Calculated properties

We ran SevenNet-l3i5+D3(BJ) (machine-learned potential) on AlSb [F-43m] and found that its mean atomic volume is 29.2 Å3/atom. When it is measured, the volume is 28.86 Å³/atom (diffraction). When NbNiAl2 [I-4m2] is calculated with GGA-PBEsol, the heat of formation is -0.27 eV atom⁻¹. We ran RPBE on zinc-blende aluminum arsenide [F-43m, no. 216] (-1.6% equibiaxial strain in (110)) and found that its reciprocal of the direction-averaged inverse hole effective mass is 0.230 m0, its elastic strain energy is 5.612 meV per atom and its average of the two in-plane principal stresses (tension taken as positive) is -2.325 GPa. We ran PET-OMat-S (machine-learned potential) on magnesite (magnesium carbonate) [R-3c, no. 167] and found that its mean atomic volume is 9.7 Å3/atom. When it is measured, the volume is 9.31 Å³/atom (297 K, diffraction). We ran GGA-PBE on ordered In0.5Ga0.5Sb [P3m1, no. 156] and found that its mean atomic volume is 33.3 Å3/atom. When NiCu3 [Pm-3m] is calculated with EAM (force field), the aggregate compressional wave velocity VP is 4.900 km/s, the isotropic aggregate VS is 2.618 km/s and the ΘD (elastic) is 384.5 K. When BaAlGe [P-6m2, no. 187] (+2.25% equibiaxial strain in (0001)) is calculated with PET-OMAD-S (machine-learned potential), the lowest Γ-point phonon frequency excluding acoustic modes (imaginary reported as negative) is 48.28 1/cm. When ZrSiC2 [P3m1] is calculated with GGA-PBEsol (remark: without LO-TO splitting), the top zone-centre optical mode is 844 1/cm. When CsCl-type silver monofluoride is calculated with WC, the mean Fermi speed is 1.936 10⁵ m/s. We ran PET-OMat-S (machine-learned potential) on KMgSb [P4/nmm] (-3% biaxial strain in the (001) plane) and found that its mean atomic volume is 31.4 Å3/atom. When unstrained KMgSb (P4/nmm) is measured, the volume is 31.65 Å³/atom (diffraction). We ran r²SCAN on WCo3PtNi3 [P-4m2, no. 115] and found that its net magnetization is 0.51 Bohr magnetons per atom. We ran rVV10 on Sn3Cd3SeS2Te3 [Cm, no. 8] and found that its crystallographic density Dx is 6.056 g/cm³, its average nearest-neighbor distance ⟨dNN⟩ is 2.921 Å, its lattice parameter along the a axis is 7.445 Å, its lattice constant b is 12.85 Å, its cell parameter along the c axis is 7.427 Å and its conventional unit-cell parameter β is 109.8 degrees.